At the DFT (PBEsol) level, ZnGeN₂ (R3m) shows a volume of 11.5 Å³/atom. In experiments on ZnGeN2 (Pna21), the volume is 11.40 Å³/atom (diffraction).

At the r2SCAN+D3(BJ) level, Ga₄AlP₅ (Imm2) shows a theoretical band gap of 1.84 eV.

According to AM05, ZrSeH₂ (R3m) has a volume of 12.0 Å³/atom.

According to DFT (r2SCAN), Pd₂Ga₃ (P-3m1) (remark: without LO-TO splitting) has a highest zone-center phonon frequency of 218 cm-1.

At the OFR2 level, Zn5GaSn (P4/mmm) shows a theoretical band gap of 0.00 eV.

According to r2SCAN+D3(BJ), W3MoS4O4 (Pm) has a lattice constant a of 5.095 Å, a lattice constant b of 2.985 Å, a lattice constant c of 11.55 Å, a density of 7.935 g/cm³, a mean distance to the nearest neighbour of 2.138 Å and a β of the conventional cell of 90.04 °.

According to rVV10, Pb2HgO2I2 (C2/m) has a lowest optical phonon at the zone centre (negative if imaginary) of 45.84 cm⁻¹.

At the DFT (PBEsol) level, VBiO₅ (C2/c) ((001)-plane biaxial strain: +1.5%) (remark: doubtful) shows a static dielectric constant of 14.3.